PET-OMat-S (machine-learned potential) run on ordered InSb0.5As0.5 (P3m1) finished: ΔEf = -0.15 eV atom⁻¹
HSE06@PBE run on GaAlO3 (R32) finished: calculated E_gap = 5.48 eV; vs measured: GaAlO3 (alloy, R-3c): band gap = 6.45 eV (film, XPS energy-loss onset)
RPBE run on Co5Ni3SiGe3 (P3m1) (remark: doubtful: it includes the strain energy of another functional's geometry) finished: ΔEf = -0.14 eV atom⁻¹
Stillinger-Weber (force field) run on Zn6S3Se2Te (P3m1) finished: incompressibility = 94 GPa
LDA run on GaInAsSb (R3m) finished: elastic constant C44 = 26.81 GPa
revTPSS run on SrAl2ZrO6 (R32), under 16 GPa (remark: doubtful) finished: harmonic mean of the directional hole effective masses = 1.043 m0
GFN1-xTB (tight binding) run on Ir, under 10 GPa finished: mean atomic volume = 14.6 Å3/atom; vs measured: Ir (Fm-3m) at ambient pressure: volume = 14.15 Å³/atom (diffraction)
PBE run on lacunar spinel V4GaS8 (F-43m), +2.4% [001] uniaxial strain (remark: doubtful: the average over energy may be far from the value at the Fermi level itself, and can even change the other way) finished: electronic density of states near the Fermi level (within about 0.4 eV) = 0.407 states/eV per atom, spin polarization ratio near the Fermi energy = -28.37 %
LDA run on ordered AgAlSe0.5S1.5 (C2), biaxial ε∥ = +3%, (001) plane (remark: doubtful: it includes the strain energy of another functional's geometry) finished: strain energy Es = 12.25 meV atom⁻¹
PBEsol run on ThNi2 (P6/mmm) finished: mean atomic volume = 17.6 Å3/atom; vs measured: volume = 17.50 Å³/atom (diffraction)
PBE run on Ca6SiGeO2 (Imm2), +2.4% uniaxial strain along [100] (remark: doubtful: the gap is so narrow that the bands may be crossed or inverted) finished: calculated E_gap = 0.09 eV; vs measured: unstrained Ca6SiGeO2 (alloy, Pnma): band gap = 0.84 eV (diffuse reflectance)
r2SCAN+rVV10 run on Ge2Bi2Se5 (P-3m1) finished: ΔEf = -0.31 eV atom⁻¹
HSE06@PBE run on YGaAlN3 (Cm), +3% [100] uniaxial strain finished: calculated E_gap = 3.75 eV
PBE run on β-LiAg (Pm-3m) finished: mean atomic volume = 16.0 Å3/atom; vs measured: volume = 15.90 Å³/atom (diffraction)
PBEsol run on TiTaO4 (R-3m) finished: magnetic moment per atom = 0.16 μB per atom
GLLB-SC run on PbTiO3 (R3m), fixed BaTiO3 cell finished: calculated minimum direct band gap = 4.199 eV